DFT results

- rhombohedral Sc8AlInN10 in R-3m, at 6 GPa: GGA-PBE change in volume -2.807 %
- trigonal MgSnN2 in P3m1, -0.8% biaxial strain in the (11-20) plane: GGA-PBE theoretical band gap 0.00 eV [experimental value: unstrained MgSnN2 (alloy, Fm-3m): band gap = 2.3 eV]